Calculations on NaLiZn2As2 (I-42d) with r2SCAN meta-GGA yield a net spin moment of 0.00 Bohr magnetons per atom. Calculations on the CuGeLiSe4Sr (100) surface (I-4) with r2SCAN meta-GGA yield a VBM depth below vacuum of 5.30 eV. Calculations on the (110) surface of MgPtTe (F-43m) with r2SCAN+rVV10 yield a specific surface energy of 0.82 J/m². With the study of doping limits (r2SCAN, against HSE06's band edges), we obtain for otavite (cadmium carbonate) (R-3c) a p-type pinning energy relative to the VBM of 0.38 eV and an n-type doping limit below the CBM of 0.51 eV. Calculations on NaLiMgSiTe4 (I-4) with r2SCAN meta-GGA yield a G of 8 GPa and a Young's modulus of elasticity of 23 GPa. Calculations on N2OTi2 (P1) with HSE06 hybrid DFT yield a theoretical lowest direct bandgap of 2.08 eV. With r2SCAN+U+rVV10, we obtain for beta-silver(I) molybdate a G of 13 GPa and a Young's modulus of elasticity of 38 GPa. With DFT (PBEsol), we obtain for Cu5KSi3 (Cmcm) a bulk modulus B of 94 GPa. With r2SCAN meta-GGA, we obtain for B2Ni9Si (Pnma) a ρ of 8.20 g/cm3, an energy relative to competing phases of 57 meV per atom, a cohesive energy per atom of 5.16 eV/atom and a density of states at the Fermi level of 0.69 per eV per atom. Calculations on Mn2Sc (Cmcm) with r2SCAN meta-GGA yield a net spin moment of 0.02 Bohr magnetons per atom. Calculations on HfSe6Th2 (P-31m) with r2SCAN+rVV10 yield a G of 15 GPa and a Young's modulus of elasticity of 39 GPa. Calculations on As4BeCdGe2 (Pc) with r2SCAN meta-GGA yield a ρ of 5.24 g/cm3, an energy relative to competing phases of 35 meV per atom and a cohesive energy per atom of 3.17 eV/atom. With r2SCAN meta-GGA, we obtain for Al3MnZr5 (P6_3/mcm) a ΔHf of -0.29 eV/atom. Calculations on Co11Ga (P4/mmm) with r2SCAN meta-GGA yield a G of 94 GPa and a Young's modulus of elasticity of 243 GPa. Calculations on La2Bi9SnO2Se7 (Cm) with r2SCAN meta-GGA yield a net spin moment of 0.00 Bohr magnetons per atom. Calculations on Ba2O6ThZr (P2_1/c) with an optimally tuned hybrid (PBE-based, with a spin-orbit correction) yield a theoretical difference between the minimum direct gap and the fundamental gap with the optimally tuned hybrid functional of 0.03 eV. Calculations on the Cu5Ge2Ni (110) surface (P4/mmm) (nonmagnetic calculation) with r2SCAN meta-GGA yield a WF of 4.54 eV. Calculations on the As2GaIn (102) surface (I-42d) with r2SCAN meta-GGA yield a specific surface energy of 0.63 J/m². With r2SCAN+U, we obtain for FeMgO2 (Pmmn) a ΔHf of -2.23 eV/atom. With r2SCAN meta-GGA, we obtain for the (310) surface of Mn2O3 (Pbcn) a VBM depth below vacuum of 5.14 eV. Calculations on Sb2Si2O7 (P-1) with r2SCAN meta-GGA yield a G of 36 GPa and a Young's modulus of elasticity of 79 GPa. Calculations on thorium molybdate (P2_12_12_1) with r2SCAN meta-GGA yield a cell volume per atom of 16.8 Å³/atom. Measurements on ThMo2O8 (Pbca) find a volume of 16.53 Å³/atom (diffraction). Calculations on Be2MnN2 (P-3m1) with r2SCAN meta-GGA yield a net spin moment of 0.00 Bohr magnetons per atom. With r2SCAN+rVV10, we obtain for As4Mg4Sn (Cmcm) a ρ of 3.81 g/cm3 and a cohesive energy per atom of 3.10 eV/atom.